Simulation summary

As measured, YPd2Sn (Fm-3m) at ambient pressure has a band gap of 0 eV (a metal, no gap).
Q: What does HSEsol give for Heusler YPd2Sn (at 2.5 GPa)?
A: The computed bandgap is 0.00 eV.

Task: estimate the optB86b-vdW result for KRb3Pd2H4 [Amm2] (-1.6% uniaxial strain along [010]).
Answer: computed bandgap 0.97 eV

Q: What does GW (G0W0@HSE06) give for CoBr3 (cobalt(III) bromide) [C2/m] (on the lattice of RhBr3)?
A: The computed bandgap is 3.56 eV.

Task: estimate the vdW-DF result for NiSe6Br2 [P-1].
Answer: computed bandgap 0.40 eV

Q: What does vdW-DF3-opt1 give for InGeGaTe3 [P3m1]?
A: The computed bandgap is 0.00 eV.

Task: estimate the LDA result for K2Rb2SeSO6 [P3m1].
Answer: computed bandgap 4.22 eV

Task: estimate the PBE0 result for Sc2SiGeSe6 [R3] (-4.5% biaxial strain in the (0001) plane).
Answer: computed bandgap 2.16 eV

Task: estimate the r2SCAN result for Ag2InSnSb2 [R3m] (-0.75% uniaxial strain along [0001]).
Answer: computed bandgap 0.00 eV